At the BLYP level, Al at the B position (AlB) (site 3 of 4) in FeCo2NiB4 (Pm) (1 in 16) (remark: doubtful: it includes the strain energy of another functional's geometry) shows a substitution energy E_sub of 1.69 eV.
Experimentally, In (I4/mmm) has a volume of 26.02 Å³/atom (diffraction). According to PET-OMat-S (machine-learned potential), face-centered tetragonal indium has an atomic volume of 27.5 Å³ per atom.
According to DFT-r2SCAN, a LaPdIn2(001) slab (Cmcm) (14.9 Å film) has a D(E) averaged from about 0.2 eV below to about 0.2 eV above EF of 0.545 states/eV per atom.
At the DFT-HSE06 level, Fe substituting for Pt (next to 12 Pt) in CrPt7 (Fm-3m) (3.57% Fe) shows a D(E) averaged from about 0.4 eV below to about 0.4 eV above EF of 0.673 states/eV per atom and a largest on-site spin moment of 3.927 μ_B.
According to DFT-HSE06, NaAgTa2N4 (I-4) (remark: doubtful: it includes the strain energy of another functional's geometry) has a ΔH_mix relative to NaTaN2 (I-42d) and AgTaN2 (I-42d) of -1.203 meV/atom.
At the DFT-r2SCAN level, neutral antisite Ta on the Mo sublattice (TaMo) (next to 3 C and 3 N) in Ta2Mo2CN3 (P3m1) (32-atom cell) (remark: doubtful: the cells may differ in a second way, such as a distortion that only some of them made, so their differences needn't come from the stated change) shows a D(E) averaged from about 0.4 eV below to about 0.4 eV above EF of 0.300 states/eV per atom.
At the DFT-r2SCAN level, Cd4LaZn (Pmma) shows a formation enthalpy of -0.27 eV atom⁻¹.
According to HSE06+D3, TiCl2 (titanium dichloride) (C2/m) has a computed energy band gap of 0.88 eV.